Simulation summary

Q: What does r2SCAN give for the (100) face of Cu2Sb-type manganese aluminum germanide (P4/nmm, tetragonal) (film 9.6 angstroms in thickness)?
A: The work function Φ is 4.65 eV.

Task: estimate the PW91 result for the (11-20) surface of TiW2 (P-3m1) (11.1 Å film).
Answer: work function Φ 4.64 eV

Q: What does PBE give for the (010) face of monoclinic Ti<sub>2</sub>PtNiSi<sub>2</sub> (P2<sub>1</sub>/m, monoclinic) (film 7.4 angstroms in thickness)?
A: The work function Φ is 4.54 eV.

Task: estimate the PBE result for a thin film exposing the (111) face of PdAl<sub>2</sub> (around 14 angstroms thick, outermost aluminum swapped out for scandium).
Answer: work function Φ 2.91 eV

Q: What does PW91 give for the (10-10) face of NiAs-type BiNi (film 3.6 angstroms in thickness)?
A: The work function Φ is 4.54 eV.

Task: estimate the r2SCAN result for a thin film exposing the (11-20) face of Li<sub>3</sub>InGa (≈9-Å-thick layer).
Answer: work function Φ 3.87 eV

Experiment gives VO2 (P21/c) a work function of 4.81 eV.
Task: estimate the PBEsol result for the (100) face of rutile vanadium dioxide (P4<sub>2</sub>/mnm, tetragonal) (film 9.1 angstroms in thickness).
Answer: work function Φ 5.70 eV

Task: estimate the PBE result for a thin film exposing the (111) face of NiAs<sub>2</sub> (nickel diarsenide) (around 10 angstroms thick, outermost arsenic swapped out for phosphorus).
Answer: work function Φ 5.01 eV

Q: What does PBEsol give for a thin film exposing the (11-20) face of AlB<sub>2</sub> (aluminum diboride) (≈8-Å-thick layer)?
A: The work function Φ is 4.90 eV.

Q: What does r2SCAN give for the (010) face of monoclinic TiNbCN (C2/m, monoclinic) (film 6.1 angstroms in thickness)?
A: The work function Φ is 3.63 eV.

Task: estimate the WC result for the (110) face of B2 PtAl (film 6.6 angstroms in thickness).
Answer: work function Φ 4.84 eV

Q: What does PBEsol give for the (100) face of monoclinic RuCoGeSi (P2<sub>1</sub>, monoclinic) (film 13.9 angstroms in thickness)?
A: The work function Φ is 4.41 eV.

Q: What does PBEsol give for the (010) face of orthorhombic GaAl<sub>2</sub>Sb<sub>3</sub> (Imm2, orthorhombic) (film 6.5 angstroms in thickness)?
A: The work function Φ is 4.82 eV.

Task: estimate the r2SCAN+D3(BJ) result for a (0001) film of K (about 8 Å thick, with Rb for the outermost K).
Answer: work function Φ 2.29 eV

Task: estimate the r2SCAN result for the (100) face of tetragonal Co<sub>2</sub>HfSi<sub>2</sub> (I4/mmm, tetragonal) (film 7.4 angstroms in thickness).
Answer: work function Φ 4.63 eV

When LaFeSi (P4/nmm) is measured, the work function is 3.2 eV (powder).
Task: estimate the vdW-DF-C09 result for the (100) face of tetragonal LaFeSi (P4/nmm, tetragonal) (film 4.0 angstroms in thickness).
Answer: work function Φ 2.62 eV

Task: estimate the PBE result for the (11-20) face of rhombohedral Zr<sub>2</sub>CSe (R-3m, rhombohedral) (film 5.2 angstroms in thickness).
Answer: work function Φ 3.71 eV

As measured, NbSe2 (P63/mmc) has a work function of 5.9 eV.
Q: What does PBE+D3(BJ) give for a 2D sheet of hexagonal NbSe<sub>2</sub> (niobium diselenide) (P6<sub>3</sub>/mmc, hexagonal) (3 monolayers)?
A: The work function Φ is 5.56 eV.

Task: estimate the PBE result for the (10-10) face of rhombohedral Al<sub>2</sub>NP (R-3m, rhombohedral) (film 5.4 angstroms in thickness).
Answer: work function Φ 4.65 eV

Task: estimate the r2SCAN+D4 result for the (001) face of rock-salt aluminum arsenide (film 7.9 angstroms in thickness).
Answer: work function Φ 4.95 eV

In experiments on Te (P3121), the work function is 4.65 eV (photoelectric).
Task: estimate the PBE result for the (0001) face of t-tellurium (film 9.9 angstroms in thickness).
Answer: work function Φ 4.48 eV

Task: estimate the vdW-DF-C09 result for the (100) surface of CrTaO4 (Cmmm) (6.5 Å film).
Answer: work function Φ 5.05 eV

Q: What does PBEsol give for a thin film exposing the (110) face of ScAu<sub>2</sub>In (around 7 angstroms thick, outermost gold swapped out for lithium)?
A: The work function Φ is 3.81 eV.

Task: estimate the LDA result for a 2D sheet of monoclinic NbWS<sub>4</sub> (Pm, monoclinic) (2 monolayers).
Answer: work function Φ 6.22 eV